crystal & space group & system & functional & remark & result & measured \\
\hline
gaseous CHF2CF & - & - & ωB97M-V//ωB97X-D3(BJ) & not checked against measurements & adiabatic IP 10.01 eV & - \\
unsupported (101) thin film of polar orthorhombic HfO₂ (space group Pmn21) with a thickness of 6 metal-atom layers & - & indexed on a 3.4 × 5.1 × 3.8 Å cell, with 1 × (OH⁻ added on the positive face and H⁺ added on the negative face) per 26 Å² cell, faces named by its polarization as cut & HSE06 on r²SCAN+rVV10 geometries & not checked against measurements; the film left that phase as it relaxed, and what it became depends on the search; rough, as the bare film leaves this phase & H₂O adsorption energy per pair of charges placed on the faces, relative to the clean slab (negative if exothermic) 0.509 eV & - \\
gas-phase dissociative ionization e⁻ + GaH3(thf) → GaH3 + THF⁺ + 2 e⁻ & - & thf: tetrahydrofuran & PBE0-D3(BJ)//ωB97X-D3(BJ) & not checked against measurements & thermochemical reaction threshold ΔE(0 K) 9.74 eV & - \\
α-cristobalite SiO₂(101) with a single-silanol density of 4.9 nm⁻² & - & band of the O-H stretch of hydrogen-bonded OH bonded to Si (one mode per cell) at the reacting site after the step Hf-O-H* + SiH3(NiPr2) → Hf-O-SiH3* + HNiPr2 (earlier: HfCl4 binds at O-H and loses Cl as HCl, then H2O replaces the grafted group's Cl with OH, releasing HCl (three times)), simulation cell of 1.6 nm² & PBEsol & the product may have lower forms & average bond length for the stretching mode 1.001 angstrom & - \\
1H-CaAlSi & P-6m2 & - & PBEsol & - & a 4.183 angstrom; unit cell dimension c 4.283 angstrom & a = 4.196, c = 4.414 Å (hexagonal 1H, flat AlSi planes, single crystal, synchrotron x-ray and neutron diffraction) \\
[Ru(C₂F₃O₂)(H₂O)₅]²⁺ dissolved in water & - & octahedral, doublet, ligand bound by 1 carboxyl O; ligand, in any protonation state: trifluoroacetate & B3LYP-D4/C-PCM with 12 explicit outer waters & - & avg. d(Ru–O_carboxyl) 2.045 angstrom; mean Ru–O(water) bond distance 2.057 angstrom; total number of HBs donated to the outer solvating waters 9; number of hydrogen bonds accepted from outer-sphere water molecules 2 & - \\
solid Ni(C6H9O2)2 (C6H9O2 has SMILES CC(=O)C(C)=C(C)[O-]) & - & crystal of discrete molecules packed in P-1, 1 f.u. in the primitive cell & rev-vdW-DF2 & - & average Ni-O bond distance 1.837 angstrom; shortest C···H contact between neighbouring molecules 2.73 angstrom; intermolecular d_min(H···H) 2.19 angstrom; shortest O···H contact between neighbouring molecules 2.65 angstrom; shortest Ni···C contact between neighbouring molecules 3.25 angstrom & - \\
amorphous InGaZnO4 & - & O atom (bonded to 2 In, 1 Ga and 1 Zn; 3.70 Å from the defect) at an O vacancy (charge +2; the missing O was bonded to 2 In and 1 Ga; nearest metals In at 2.3 Å, Ga at 2.9 Å, In at 3.0 Å, Ga at 3.7 Å and Ga at 3.8 Å) & LAK on r²SCAN geometries & such values missed their lab check; a learned potential made the glass; the sign means little, as η is near 1 & ¹⁷O quadrupolar coupling constant C_Q 2.56 MHz & - \\
pair of neutral Co and Sr atoms in vacuum & - & lowest state identified, spin-unrestricted SCF & scalar-relativistic ωB97M-V & unlike r2SCAN's & net number of unpaired electrons at 2.2 Å 3 & - \\
C & Fd-3m & interstitial Ti, neutral, 1e20 defects/cm³ & r²SCAN + T-matrix and Boltzmann transport & this method missed its lab check & LTC at 300 K with a 20 nm boundary MFP 52.6 W/(m K); LTC at 300 K with a 100 nm boundary MFP 117 W/(m K); LTC at 300 K with a 1000 nm boundary MFP 212 W/(m K) & - \\
Cl loss from Si₂Cl₆* to give SiCl₂SiCl₃* and Cl* on the Si-terminated (10-11) facet of hexagonal-phase MoSi₂ & - & - & rev-vdW-DF2 & - & length of the breaking Si-Cl bond in the transition state 2.32 angstrom; TS imaginary mode frequency with a frozen slab (absolute value) 67 1/cm; net Bader charge of the adsorbate at the transition state -0.42 e; ZPE correction to the forward barrier -0.03 eV & - \\
V_O near the a-HfO₂/a-InGa₃Zn₂O₈ interface & - & interface 2, depth 2.6 Å into a-InGa₃Zn₂O₈, CN(Ga) = 1, CN(In) = 1, CN(Zn) = 1, Fermi energy at the a-InGa₃Zn₂O₈ VBM, molecular O₂ as reference & r2SCAN & one site in one model; not checked against measurements & formation energy of the defect with charge q = +1 2.74 eV; formation energy of the defect with charge q = 0 4.24 eV & - \\
the first transition state in the aqueous cleavage of the Si-Si bond of SiH(OH)-SiH2 in the ring SiH(OH)(SiH2)4 (a cluster model of amorphous silicon) by HF2⁻ & - & 3 further explicit waters, etchant at 1 mol/L, associative path; at this point: Si-F forms & B3LYP-D4/C-PCM & - & Si-Si bond distance (bond to the leaving group) 2.355 angstrom; magnitude of the imaginary wavenumber 114 1/cm; incipient Si–F bond length 2.133 angstrom; attack angle relative to the bond to the leaving group 88 degrees & - \\
amorphous indium gallium oxide with an atomic In:Ga ratio of 1:5 & - & O atom (bonded to 1 In and 2 Ga at 1.88 to 2.09 Å), quenched sample no. 1, free of defects & HSE06 on r²SCAN geometries & such values missed their lab check; a learned potential made the glass & ¹⁷O quadrupolar coupling constant C_Q 6.12 MHz & - \\
gaseous TiOI⁺ & - & singlet, cation of: iodooxotitanium & ωB97X-D3(BJ) & - & Ti partial atomic charge (Hirshfeld) 1.08 e; O partial atomic charge (Hirshfeld) -0.23 e; I partial atomic charge (Hirshfeld) 0.15 e & - \\
normal Al-O bond near the interface of a-HfO₂ on a-Al₂O₃ & - & 0.3 Å into the amorphous Al2O3 from interface 2, total charge 0, reaction: among the atoms of Al-O + H2, a step that breaks H-H and forms Hf-H, Hf-H and O-H & RPBE + transition-state theory with a kT/h prefactor & one path at one site in one model; a more direct path may be much lower; not checked against measurements & log10 kf (kf in s⁻¹, ZPE-corrected) at 125 °C -6.1; log10 kf (kf in s⁻¹, ZPE-corrected) at 400 °C 1.9; common logarithm of the zero-point-corrected back-reaction rate in s⁻¹ at 125 °C 9.1; common logarithm of the zero-point-corrected back-reaction rate in s⁻¹ at 400 °C 10.9 & - \\
AlH₂F* dissociation to AlH₂* + F* on the NiAl(110) surface exposing both Al and Ni & - & - & harmonic transition-state theory on rev-vdW-DF2 & this method missed its lab check on barriers & decadic logarithm of the forward rate coefficient in s⁻¹ at 200 °C 4.9; decadic logarithm of the forward rate coefficient in s⁻¹ at 300 °C 6.4; decadic logarithm of the forward rate coefficient in s⁻¹ at 400 °C 7.4; log10 of the reverse rate constant in s⁻¹ at 300 °C, per site at unit coverages 12.4; log10 of the reactive sticking probability at 300 °C 0.0 & - \\
the gas-phase reaction SiH3(NMe2) → SiH2 + HNMe2 & - & - & CCSD(T)//PBE0-D3(BJ) & not checked against measurements & enthalpy of activation at 298 K (one step) 276.1 kJ/mol & - \\
(001)-oriented polar orthorhombic Hf₀.₅Zr₀.₅O₂ (space group Pca2_1) between short-circuited (110)-oriented molybdenum electrodes & - & 8 cation planes thick, ordered alloy, bcc Mo strained to fit the film, abrupt single-domain model, polarization counted from cubic fluorite, with 1/2 N added for each outermost cation at its top interface, polarized away from the top interface, at the interface that the polarization points away from & r²SCAN+rVV10 & not checked against measurements & interplanar distance from the film's interfacial cation layer to the nearest electrode plane 2.94 angstrom; Δz_buckling (first electrode layer) 0.40 angstrom; areal charge density σ of the nearer electrode half from Bader analysis 7.56 e/nm²; average atoms-in-molecules (AIM) charge q(N) of the film's outermost nitrogen -1.46 e; average atoms-in-molecules (AIM) charge q(O) of the film's outermost oxygen -1.21 e; Δz_max of the film's N beyond its outermost cations 1.63 angstrom & - \\
H interstitial in an amorphous Ga-Zn mixed oxide (Ga:Zn = 1:1 by moles of metal) & - & 162-atom supercell, sample 7 & HSE06 + transition-state theory with r²SCAN prefactors & a learned potential made the glass; the activation energy is too high, to judge by measurements & lg(D / cm² s⁻¹) at 100 °C, Fermi level at EC, with trapping at charge -1 -18.9; lg(D / cm² s⁻¹) at 200 °C, Fermi level at EC, with trapping at charge -1 -15.2; lg(D / cm² s⁻¹) at 300 °C, Fermi level at EC, with trapping at charge -1 -12.8; lg(D / cm² s⁻¹) at 400 °C, Fermi level at EC, with trapping at charge -1 -11.1 & - \\
Mo (110), bare & - & reaction Mo(PhEt)2 → C16H19Mo* + H* (by C-H scission; Mo(PhEt)2 = bis(ethylbenzene)molybdenum) at a full inhibitor layer of 3-hexyne (bound by hexyne → C6H9* + ½ H2; 3.3 per nm²), less one molecule per cell,, supercell area of 1.54 nm² & r²SCAN+rVV10 & not checked against measurements & activation energy Ea referenced to the adsorbed state 0.81 eV & - \\
amorphous 1:1:4 indium-gallium-zinc oxide & - & O atom (bonded to 1 In, 1 Ga and 1 Zn; 2.80 Å from the defect) at an O vacancy holding one H (charge -1; as H on metal; the missing O was bonded to 2 Ga and 1 Zn; nearest metals Ga at 1.8 Å, Zn at 1.9 Å, Ga at 2.7 Å, Ga at 3.1 Å and Ga at 3.4 Å) & HSE06 on r²SCAN geometries & such values missed their lab check; a learned potential made the glass; it may ionize in a larger cell; metals trap two of the electrons, and in HSE06 such forms are almost never as stable as charge +1 & ¹⁷O quadrupolar coupling constant C_Q 5.58 MHz & - \\
c-silicon & - & substitutional Cr dopant, charge -1, spin 3/2, about C3v symmetry, nucleus: Si with 4 Si at 2.32 to 2.36 Å, 3.8 Å from the atom with the most spin, mean of 3 alike & r²SCAN on HSE06 geometries & the isotropic part lacks core polarization & isotropic hyperfine constant a(²⁹Si) -3.61 MHz; axial component b of the ²⁹Si hyperfine tensor (A∥ = a + 2b) 0.20 MHz & - \\
gaseous V(OH)3 & - & name: trihydroxovanadium & r²SCAN-D4//ωB97X-D3(BJ) & not checked against measurements & vertical ionization energy 8.00 eV; adiabatic IP 7.25 eV; electron affinity at the fixed neutral geometry 0.26 eV; adiabatic EA 0.76 eV; VDE (anion) 1.39 eV & - \\
gaseous AlHMe⁻ & - & singlet, anion of: hydrido(methyl)aluminium & ωB97X-D3(BJ) & - & ZPE 1.054 eV; min. harmonic vib. freq. 157 1/cm; largest harmonic wavenumber 3080 1/cm & - \\
first transition state in the aqueous cleavage of the Si-O bond of SiF3-OAs(OH)2 (a cluster model of arsenic-doped oxide) by acid hydrolysis with H3O⁺ & - & 3 further explicit waters, etchant at 1 mol/L, associative path; at this point: Si-O forms & B3LYP-D4/C-PCM & - & length of the Si–O bond to the leaving group 1.604 angstrom; magnitude of the imaginary wavenumber 156 1/cm; incipient Si–O bond length 2.270 angstrom; attack angle relative to the bond to the leaving group 81 degrees & - \\
amorphous gallium zinc oxide with an atomic Ga:Zn ratio of 5:1 & - & Ga atom (with a share of the trapped electrons; neighbours O at 1.91, 1.91 and 1.92 Å; nearest metal Ga at 2.48 Å; 2.0 Å from the defect) at an O vacancy holding one H (charge -1; as H on metal; the missing O was bonded to 3 Ga; nearest metals Ga at 1.3 Å, Ga at 2.0 Å, Ga at 2.4 Å, Ga at 3.0 Å and Ga at 3.5 Å) & LAK ΔSCF on r²SCAN geometries & not checked against measurements; a learned potential made the glass; metals trap two of the electrons, and in HSE06 such forms are almost never as stable as charge +1; without the cell's charged background, about 0.2 eV higher per unit of positive charge & XPS chemical shift ΔEb of the Ga 2p level relative to its mean in the defect-free film -0.69 eV & - \\
amorphous 2:3:1 indium-gallium-zinc oxide & - & O atom (bonded to 1 In, 1 Ga and 2 Zn; to 1 In, 1 Ga and 1 Zn without the defect; 2.85 Å from the defect) at an O vacancy (charge +2; the missing O was bonded to 2 Ga and 1 Zn; nearest metals Zn at 1.6 Å, Ga at 2.4 Å, Ga at 2.7 Å, Zn at 3.5 Å and Ga at 3.5 Å) & LAK on r²SCAN geometries & such values missed their lab check; a learned potential made the glass & ¹⁷O quadrupolar coupling constant C_Q -1.34 MHz & - \\
gas-phase formation of Sn(C₂H₅)Cl₃ and Al(C₂H₅)₂Cl from SnCl₄ and Al(C₂H₅)₃ via ligand exchange & - & - & r²SCAN-D4//ωB97X-D3(BJ) & not checked against measurements & enthalpic barrier at 298 K from infinitely separated reactants along the singlet reaction path -14.4 kJ/mol & - \\
the gas-phase dissociative ionization e⁻ + BaI → Ba⁺ + I + 2 e⁻ & - & - & r²SCAN-D4//ωB97X-D3(BJ) & not checked against measurements; the neutral has a lower form & thermochemical reaction threshold ΔE(0 K) 8.55 eV & - \\
monoclinic zirconia & - & N–H defect pair (N_{O}–Hᵢ), charge +2, on the O site with 3 Zr at 2.05 to 2.16 Å, atom: Zr with 6 O at 2.10 to 2.23 Å and 1 N at 2.30 Å, 2.3 Å from the defect & r2SCAN & - & ground-state Bader charge of Zr 2.63 e; Zr Bader charge variation ΔQ with respect to the perfect lattice -0.03 e & - \\
CSL Σ3 asymmetric tilt grain boundary (441)/(225), common axis [1-10], in fcc gold & - & - & PBEsol & not checked against measurements & work of separation per unit area 2.14 J m-2 & - \\